Simulation summary

Formula & Symmetry & System & Theory & Remark & Result & observed \\
\hline
BiSb₃Te₆ & R3m & -0.75% biaxial strain in the (0001) plane & PBE+D3(BJ) & - & volume 31.8 Å³ per atom & - \\
Li₂MnPtO₄ & P2/c & - & PBE+U & - & net moment 0.00 μB per atom & - \\
Li₂Cr₂CS & P4mm & - & PW91 & doubtful: it includes the strain energy of another functional's geometry & energy of formation -0.28 eV per atom & - \\
NaFeO2 & R-3m & +0.8% uniaxial strain along [0001] & r2SCAN meta-GGA & - & net moment 1.25 μB per atom & - \\
Al5GaP6 & P31m & +0.8% biaxial strain in the (0001) plane & DFT (PBE) & - & lattice constant a 6.786 Å; lattice constant c 6.362 Å; density 2.555 g/cm³; mean distance to the nearest neighbour 2.393 Å; shortest distance from P to its first shell of neighbours 2.392 Å; longest distance from P to its first shell of neighbours 2.401 Å & - \\
K2WAgF6 & Fm-3m & - & DFT (PBE) & doubtful: a missing or small moment may come from starting with too little spin, or none & energy of formation -2.08 eV per atom & - \\
WS₂ & P6₃/mmc & -1.2% biaxial strain in the (0001) plane & GFN1-xTB (tight binding) & without LO-TO splitting & top optical phonon 456 cm⁻¹ & WS2 (P63/mmc): highest zone-centre phonon = 438 cm⁻¹ (at 300 K, by infrared reflectance, on a pressed pellet) \\
Se3Cl2 & P21/c & +2.4% uniaxial strain along [100], other dimensions held & r2SCAN+D3(BJ) & - & mean distance to the nearest neighbour 2.302 Å; shortest distance from Se to its first shell of neighbours 2.219 Å; longest distance from Se to its first shell of neighbours 2.521 Å & - \\
InS & I4/mcm & - & PET-OMat-S (machine-learned potential) & - & energy of formation -0.45 eV per atom & InS (Pnnm): formation enthalpy = -33 kcal/mol (298 K) \\
SnSi₃O₈ & Cmmm & -2.4% uniaxial strain along [001], other dimensions held & DFT-LDA & - & mean distance to the nearest neighbour 1.781 Å; shortest distance from Sn to its first shell of neighbours 1.955 Å; longest distance from Sn to its first shell of neighbours 1.998 Å & - \\
Y2BiNbO7 & Imma & - & DFT (PBE) & - & hole mass (harmonic mean over directions) 2.499 m_e & - \\
cubic perovskite RbMnF₃ & Pm3̄m & +1% uniaxial strain along [110] & CHGNet 0.3.0 (machine-learned potential) & - & energy relative to the unstrained cell 0.311 meV/atom; uniaxial stress, positive in tension 0.614 GPa & - \\
CuIn₂SnO₆ & P6̄m2 & +1% biaxial strain in the (0001) plane, other dimensions held & DFT (PBEsol) & - & net moment 0.10 μB per atom & - \\
wurtzite AlP & - & - & DFT (PBEsol) & - & lowest optical phonon at the zone centre (negative if imaginary) 99.15 cm⁻¹; mean electronic relative permittivity 8.420 & AlP (zincblende, F-43m): electronic permittivity = 7.6 (300 K) \\
BaCaTi₂O₆ & P4mm & -2% biaxial strain in the (001) plane & rigid-ion Morse (force field) & doubtful: it relaxed to a cell whose proportions differ from the given one's by over 8% & volume 11.9 Å³ per atom & - \\
Hf₄Zr₃C₃N₄ & I4mm & - & DFT (PBE) & - & energy of formation -1.46 eV per atom & - \\